Q: What does at 0 K, PBE give for PbSnO3 (R3c, rhombohedral)?
A: The max. clamped EO coefficient rij is 8.89 pm/V, the maximum clamped electro-optic figure of merit n³r is 135.4 pm/V and the highest ratio of constant-strain n³r to relative permittivity along the field is 3.06 pm/V.

Task: estimate the DFT-r2SCAN result for CaSc2O4 (Pnma, orthorhombic).
Answer: cell volume per atom 11.7 Å³/atom
Measurements on CaSc2O4 (Pnma) find a volume of 12.20 Å³/atom (diffraction).

Q: What does r²SCAN+rVV10 give for Na3In4Te8 (P422, tetragonal)?
A: The cell volume per atom is 32.2 Å³/atom.

Q: What does DFT-r2SCAN give for HgTl2 (I4/mmm)?
A: The D_calc is 11.76 g cm⁻³, the energy of cohesion is 1.54 eV per atom and the N(EF) is 0.579 per eV per atom.

Q: What does r²SCAN+rVV10 give for Sr(BF4)2 (I4/m, tetragonal)?
A: The total magnetic moment per atom is 0.00 μB per atom.

Task: estimate the linear response in PBEsol result for Nb5W (Cmmm, orthorhombic).
Answer: λe-ph 0.93

Task: estimate the DFT-r2SCAN result for Rb2Au (Fm-3m, cubic).
Answer: D_calc 4.28 g cm⁻³, energy of cohesion 1.82 eV per atom and N(EF) 0.63 per eV per atom

Q: What does Boltzmann equation in PET-MAD, on a structure that the potential relaxed and DFT didn't give for RbSc5Te8 (C2/m, monoclinic) (temperature: 300)?
A: The relative coherence contribution to the lattice thermal conductivity at 300 K (BTE, machine-learned potential) is 16 %, the τ_4ph⁻¹/τ_tot⁻¹ for heat-carrying phonons at T = 300 K (machine-learned potential, Boltzmann equation) is 14 % and the thermal-conductivity-weighted median phonon mean free path at 300 K from the BTE with a machine-learning interatomic potential is 6.3 nm.

Q: What does DFT (LDA) give for LaIrSi3 (I4mm, tetragonal)?
A: The total magnetic moment per atom is 0.00 μB per atom.

Task: estimate the r²SCAN+rVV10 result for Th5SiSb3 (C2/m).
Answer: cell volume per atom 29.3 Å³/atom

Q: What does DFT-r2SCAN give for Na2AuAs (Cmcm, orthorhombic)?
A: The low-frequency dielectric constant is 21.0.

Task: estimate the r²SCAN+rVV10 result for SiC (P-6m2, hexagonal).
Answer: theoretical bandgap 1.15 eV
When SiC (phase not stated) is measured, the band gap is 3.26 eV.

Q: What does DFT-PBEsol give for Rb2AuTl (Fm-3m, cubic)?
A: The total magnetic moment per atom is 0.00 μB per atom.

Task: estimate the DFT-r2SCAN result for CaPdHg2In2 (Pmma, orthorhombic).
Answer: total magnetic moment per atom 0.00 μB per atom

Task: estimate the DFT-PBEsol result for RbCu4TeS2 (P4/mmm, tetragonal).
Answer: line resistivity at 8 nm linewidth and 300 K (square cross-section) 37.9 uOhm cm

Task: estimate the r²SCAN+rVV10 result for Ba(SeCN)2 (C2/c).
Answer: cell volume per atom 22.5 Å³/atom

Q: What does isotropic Eliashberg theory in PBEsol give for SrPd2As2 (I4/mmm, tetragonal)?
A: The superconducting transition temperature from isotropic Eliashberg theory is 1.6 K.
In the lab, it shows a superconducting temperature of 0.92 K (ThCr2Si2 type, collapsed tetragonal).

Task: estimate the r²SCAN+rVV10 result for Li2MoO3(TeO3) (P-3, trigonal).
Answer: formation energy per atom -1.94 eV per atom

Task: estimate the DFT-r2SCAN result for antiperovskite Fe3CuN.
Answer: cell volume per atom 10.8 Å³/atom

Task: estimate the r²SCAN+rVV10 result for LuYO3 (R3c, rhombohedral).
Answer: D_calc 7.44 g cm⁻³ and energy of cohesion 7.37 eV per atom

Task: estimate the DD-RSH-CAM with spin-orbit coupling result for ZnIBr (I2_12_12_1, orthorhombic).
Answer: theoretical DD-RSH-CAM minimum direct gap minus fundamental gap 0.00 eV

Task: estimate the r²SCAN+rVV10 result for eta-Cu2In (P6_3/mmc, hexagonal).
Answer: D_calc 9.14 g cm⁻³, energy relative to the most stable decomposition products 105 meV per atom, energy of cohesion 3.58 eV per atom and N(EF) 0.18 per eV per atom

Q: What does Boltzmann equation in PET-OMat, on a structure that the potential relaxed and DFT didn't give for Cs2UO4 (I4/mmm, tetragonal) (temperature: 300)?
A: The orientationally averaged κph at T = 300 K from the BTE with MLIP force constants is 3.31 W m⁻¹ K⁻¹, the lattice contribution to the thermal conductivity at 300 K, maximum over all directions (Boltzmann transport, machine-learnt potential) is 4.52 W m⁻¹ K⁻¹, the min. principal κL (300 K, BTE, MLIP) is 0.89 W m⁻¹ K⁻¹, the ratio of κL along the most conductive direction to that along the least conductive at 300 K (Boltzmann transport, ML interatomic potential) is 5.05, the MLIP-BTE average κ_lat at 300 K with no isotope scattering is 3.33 W m⁻¹ K⁻¹ and the MLIP-BTE average phonon linewidth normalized by frequency at 300 K is 3.3 %.

Task: estimate the DFT-r2SCAN result for CsCoTi2O6 (P-31m, trigonal).
Answer: D_calc 4.06 g cm⁻³, energy relative to the most stable decomposition products 37 meV per atom and energy of cohesion 5.80 eV per atom

Q: What does vdW-DF3-opt2 give for KIrCdH6 (R3m, rhombohedral)?
A: The formation energy per atom is -0.20 eV per atom.

Task: estimate the r²SCAN+rVV10 result for chalcopyrite CdSnP2 (I-42d).
Answer: D_calc 4.82 g cm⁻³, energy relative to the most stable decomposition products -31 meV per atom and energy of cohesion 3.14 eV per atom
Experiment gives it a density of 4.85 g/cm³ (chalcopyrite, 298 K, X-ray).

Task: estimate the r²SCAN with independent particles and HSE06's gap result for Zn2SiO4 phase II (gap: HSE06, wavelength: 589, thickness: 500).
Answer: difference in optical absorption threshold between polarizations 0.05 eV, absorption coefficient at 589 nm 0.00 per μm, maximum theoretical power conversion efficiency (PCE) of a solar absorber layer 500 nm thick 0.0 %, high-frequency dielectric constant ε∞ in the independent-particle approximation 3.00 and Abbe number Vd 51.8

Task: estimate the vdW-DF3-opt2 result for Bi2CdPdO6 (R3, rhombohedral).
Answer: total magnetic moment per atom 0.00 μB per atom

Q: What does DFT-r2SCAN give for PbLa2S4 (Pnma, orthorhombic)?
A: The high-frequency dielectric constant is 7.20.

Task: estimate the DFT-r2SCAN result for Zr3AlH (Pm-3m, cubic).
Answer: formation energy per atom -0.42 eV per atom

Q: What does DFT-r2SCAN give for ordered LiSb0.5As0.5 (P2_12_12_1, orthorhombic)?
A: The high-frequency dielectric constant is 12.67, the minimum optical phonon frequency at q = 0 is 48 cm⁻¹ and the highest optical phonon frequency for q → 0 including the nonanalytic term is 335 cm⁻¹.

Task: estimate the r²SCAN+rVV10 result for Ti2CBr2 (P-3m1, trigonal).
Answer: total magnetic moment per atom 0.00 μB per atom